Calculated properties

| Compound | Symmetry | Method | Result | lab value |
|---|---|---|---|---|
| SnInPb$_2$Te$_4$ | R$\bar{3}$m | GGA-PBE | mass density 7.15 g/cm³; decomposition energy ΔE$_d$ (compound minus competing phases) 36 meV atom⁻¹; cohesion energy 2.96 eV atom⁻¹; density of states at the Fermi level 0.45 per eV per atom | - |
| Sr$_2$SiSeS$_3$ | P2$_1$ | r²SCAN | clamped-ion dielectric permittivity ε(∞) 4.43; lowest optical phonon frequency at Γ 67 cm⁻¹; highest Γ-point phonon frequency including LO–TO splitting 560 cm⁻¹; average frequency ω$_{avg}$ of the polar lattice vibrations 100 cm⁻¹ | - |
| In$_2$BeSe$_4$ | I$\bar{4}$2m | r²SCAN | net spin moment 0.00 μB/atom | - |
| Sn$_4$Ir | P3$_1$21 | r²SCAN | volume 23.3 Å3/atom | Sn4Ir (I41/acd): volume = 22.66 Å³/atom (diffraction) |